## 3C-SiC [F$\bar{4}$3m], +1.2% axial strain in the [110] direction
r2SCAN results
volume: 10.4 Å³/atom
experimental value: unstrained SiC (F-43m): volume = 10.35 Å³/atom (diffraction)

## Mo$_2$W$_2$S$_7$Se [P3m1]
HSE06@PBE results
calculated smallest direct gap: 1.633 eV

## CrCS [Pmn2$_1$], (001) in-plane biaxial strain of +1.6%
PBEsol results
calculated band gap: 0.00 eV

## Al$_3$As$_2$Sb [Imm2], (001) in-plane biaxial strain of +2%
PBEsol results
longest distance from As to its first shell of neighbours: 2.505 Å
strain normal to the (001) plane: -2.090 %

## GeBiSbS$_4$, 2D form, under an in-plane biaxial strain of +0.5%
PBEsol results
remark: doubtful
electron affinity: 5.16 eV

## AlTlH$_4$ [P4/mmm]
PBE results
remark: without LO-TO splitting
highest zone-center phonon frequency: 1658 cm-1

## In2TlGaTe4 [I222], -3.6% biaxial strain in the (100) plane, other dimensions held
PBEsol results
mean distance to the nearest neighbour: 2.849 Å
shortest distance from In to its first shell of neighbours: 2.799 Å
longest distance from In to its first shell of neighbours: 3.454 Å

## PbAl$_2$SrO$_6$ [P4/mmm]
SCAN results
density of states within about 0.2 eV of the Fermi level: 0.535 states/eV per atom